Calculated properties

r²SCAN gives AgAuCuSbSe4 (I-4) a mean atomic volume of 25.6 Å^3/atom.

GFN1-xTB (tight binding) predicts that wurtzite SiC (biaxial ε∥ = +0.8%, (11-20) plane) has a mean atomic volume of 11.5 Å^3/atom. As measured, unstrained SiC (P63mc) has a volume of 10.34 Å³/atom (diffraction).

r²SCAN predicts that trigonal Ga4AlBAs6 (P3m1) has a formation energy per atom of -0.32 eV/atom.

CAM-B3LYP predicts that tetragonal Ga4BP5 (I-4m2) has a calculated Eg^dir of 4.164 eV.

r²SCAN predicts that wurtz-stannite Cu2CdSiSe4 (strained +2.25% in shear between [100] and [001]) (remark: without LO-TO splitting) has an ω_max(Γ) of 412 cm-1.

HSE06 gives monoclinic Cd3Zn2STe4 (Cm) (biaxial ε∥ = -2.4%, (010) plane) (remark: without LO-TO splitting) an ω_max(Γ) of 296 cm-1.

SevenNet-l3i5 (machine-learned potential) gives tetragonal ZrPbO4 (I-4m2) a mean atomic volume of 15.9 Å^3/atom.

optPBE-vdW predicts that monoclinic Ga2Te2BrI (Cm) has a formation energy per atom of -0.62 eV/atom.

HSE06 predicts that 15R-ZnS (+3.6% strain applied along the [11-20] axis) has a calculated Eg of 3.30 eV. Measurements on unstrained ZnS (β (cubic)) find a band gap of 3.6 eV (direct).

r²SCAN gives rhombohedral MgYScHfO6 (R3) (biaxial ε∥ = -3.6%, (0001) plane) a wavenumber of the lowest-lying optical phonon at the Brillouin zone centre (negative if imaginary) of 149.7 cm-1, a mean electronic dielectric constant ε∞ of 3.991, an isotropically averaged refractive index n(λ → ∞) of 1.998 and a birefringence (ne − no) of -0.010.

r²SCAN gives chalcopyrite CdSiP2 (biaxial ε∥ = -1.5%, (001) plane) a lattice constant a of 5.608 Å, a lattice parameter c of 10.66 Å, a ρ of 4.012 g/cm3, an average nearest-neighbor distance of 2.322 Å, a smallest first-neighbour distance of cadmium of 2.549 Å and a d_max from Cd to its first coordination shell of 2.549 Å. Experimentally, unstrained CdSiP2 (chalcopyrite, I-42d) has a = 5.68, c = 10.431 Å and a density of 4 g/cm³.

r²SCAN predicts that rhombohedral SnGe4Se4Te (R3m) (biaxial ε∥ = +1.5%, (0001) plane) (remark: without LO-TO splitting) has an ω_max(Γ) of 195 cm-1.

rSCAN gives orthorhombic Y2Rh4AlGa3 (Amm2) a near-Fermi-level density of states (DOS, window half-width ≈ 0.4 eV) of 0.455 states/eV per atom.

EAM (force field) predicts that Ti2AgAl3 (Cmmm) (-0.75% biaxial strain in the (010) plane) (remark: doubtful: it relaxed to a cell whose proportions differ from the given one's by over 8%) has a mean atomic volume of 17.3 Å^3/atom.

AM05 gives orthorhombic W2RuNi (Pmm2) (+2% strain applied along the [001] axis) (remark: doubtful: the average over energy may be far from the value at the Fermi level itself, and can even change the other way) a near-Fermi-level density of states (DOS, window half-width ≈ 0.2 eV) of 0.929 states/eV per atom.

optB88-vdW predicts that Ca4GeAs (P4/mmm) has a formation energy per atom of -0.88 eV/atom.

r²SCAN predicts that Li2InRhO4 (P2/m) has a formation energy per atom of -1.66 eV/atom.

rev-vdW-DF2 predicts that rhombohedral KAgN2S6 (R3m) (remark: doubtful: it relaxed to a cell whose proportions differ from the given one's by over 8%) has a formation energy per atom of 0.18 eV/atom.

HSE06 gives orthorhombic AlSbO4 (Cmcm) a calculated Eg of 3.25 eV.

PET-OMat-S (machine-learned potential) gives monoclinic Sr4GeSeI2 (P2/m) a VRH shear modulus G of 12.74 GPa, a Young's modulus (Voigt–Reuss–Hill average) of 32.13 GPa, a ν (Hill average) of 0.260, a longitudinal acoustic velocity (polycrystalline average) of 3.064 km s⁻¹, an aggregate shear-wave velocity VS of 1.744 km s⁻¹ and a Debye characteristic temperature from elastic data of 172.5 K.

r²SCAN gives SrRh2As2 (I4/mmm) a mean atomic volume of 19.9 Å^3/atom.

r²SCAN predicts that tetragonal RbKCa2Sb2 (P4mm) has a static dielectric constant ε0 of 11.6.

PBEsol predicts that orthorhombic Zr2BC (Amm2) (remark: without LO-TO splitting) has an ω_max(Γ) of 562 cm-1.

rVV10 gives TaVIn (Imma) (remark: doubtful: it includes the strain energy of another functional's geometry) a formation energy per atom of 0.33 eV/atom.

r²SCAN predicts that NaGeO6I (P312) (-3% biaxial strain in the (0001) plane) has a mean atomic volume of 12.0 Å^3/atom.

vdW-DF2 predicts that PbZnSnS3 (P3m1) (remark: doubtful: it relaxed to a cell whose proportions differ from the given one's by over 8%) has a formation energy per atom of -0.65 eV/atom.

HSE06 gives monoclinic Ba2SrZn3O6 (C2) a mean atomic volume of 16.3 Å^3/atom.

LDA gives cubic CaPdAg4 (F-43m) a calculated Eg of 0.00 eV.

PBEsol predicts that rhombohedral BaMg2Au (R3m) has a wavenumber of the lowest-lying optical phonon at the Brillouin zone centre (negative if imaginary) of 56.14 cm-1, an ab-plane electron-phonon resistivity at 300 K of 25.06 uOhm cm, a c-axis electron-phonon resistivity at 300 K of 63.71 uOhm cm, an EPC constant λ of 0.510 and an electron MFP at 300 K of 5.648 nm.

r²SCAN gives cubic InSn (Pm-3m) a lattice constant a of 3.778 Å, a ρ of 7.190 g/cm3 and an average nearest-neighbor distance of 3.272 Å.

PBEsol gives monoclinic MgTl2Cl4 (C2/m) a static dielectric constant ε0 of 14.4.

HSE06 predicts that Rb4HCl2Br (P2/m) (-0.5% uniaxial strain along [100]) has a d_max from Cl to its first coordination shell of 3.405 Å and a mean transverse normal strain of 0.152 %.